When Mn₄NiRhGaSi (No. 25) is calculated with LDA, by the generalised Bloch theorem, the E(lowest collinear) − E(spin spiral) via the generalized Bloch theorem is 8.2 meV per magnetic atom and the spin-spiral wavelength λ (generalised Bloch theorem) is 18 Å. We ran r²SCAN on Co₂PdS₄ (No. 74) and found that its calculated energy gap is 0.00 eV. When SmAgUO₅ (No. 166) is calculated with r²SCAN, the calculated density is 9.24 g cm⁻³ and the decomposition energy ΔEd (compound minus competing phases) is 97 meV atom⁻¹. We ran r2SCAN+rVV10 on rock-salt SnSe (No. 225) and found that its volume per atom is 26.8 A^3/atom. Experiment gives it a volume of 27.27 Å³/atom (diffraction). When GaSiSb (Imm2) is calculated with r2SCAN+rVV10, the formation enthalpy is -0.05 eV atom⁻¹. We ran r²SCAN on HfNbFe₃Rh (No. 160) and found that its incompressibility is 177 GPa. When Co₂Ru₅ (No. 166) is calculated with r²SCAN, the volume per atom is 12.9 A^3/atom. When the (111̄) surface of CaMnZnP₂ (No. 10) is calculated with r²SCAN, the ionisation energy is 4.09 eV. We ran r²SCAN on Be₆SiC₄ (No. 115) and found that its calculated density is 2.66 g cm⁻³, its decomposition energy ΔEd (compound minus competing phases) is 33 meV atom⁻¹ and its E_coh per atom is 5.52 eV atom⁻¹. We ran r2SCAN+rVV10 on Ir2AsO5 (P21/c) and found that its volume per atom is 10.4 A^3/atom. We ran r2SCAN+U on VO (P63/mmc) and found that its volume per atom is 10.0 A^3/atom. Experimentally, VO (Fm-3m) has a volume of 8.57 Å³/atom (diffraction). We ran r²SCAN on SrTiCu (Imma) and found that its formation enthalpy is 0.34 eV atom⁻¹. We ran r²SCAN on La₂AlN₃ (No. 62) and found that its net magnetic moment μ is 0.00 Bohr magnetons per atom. We ran r2SCAN+U on CaLa₃Mn₂TiNbO₁₂ (No. 1) and found that its formation enthalpy is -3.29 eV atom⁻¹. We ran r²SCAN on the (111) surface of δ-TiH2 (Fm-3m) and found that its vacuum work function is 4.04 eV. When NbTeF2 (Immm) is calculated with PET-MAD, harmonic, on a structure that the potential relaxed and DFT didn't, the wavenumber of the lowest-lying q = 0 optical phonon computed with an ML potential (negative for an unstable mode) is 68 cm⁻¹, the maximum phonon frequency at Γ from a machine-learned interatomic potential (no NAC) is 479 cm⁻¹, the lowest phonon frequency at cell-doubling wavevectors from a machine-learning potential (negative if imaginary) is -32 cm⁻¹, the most negative phonon frequency (MLIP, 0 if no imaginary modes) is -32 cm⁻¹ and the phonon ω_max (MLIP) is 512 cm⁻¹.